First-principles data

## Ti3RuAl2N2 [P3m1]
HISS+SOC results
N(E) within ~0.2 eV of EF: 0.360 states/eV per atom

## Sr2GeSe4 [Ama2], (001) in-plane biaxial strain of -2.25%, no out-of-plane cell relaxation
DFT-HSE06 results
calculated energy gap: 2.63 eV
experiment: unstrained Sr2GeSe4 (Ama2): band gap 2.0 eV (optical)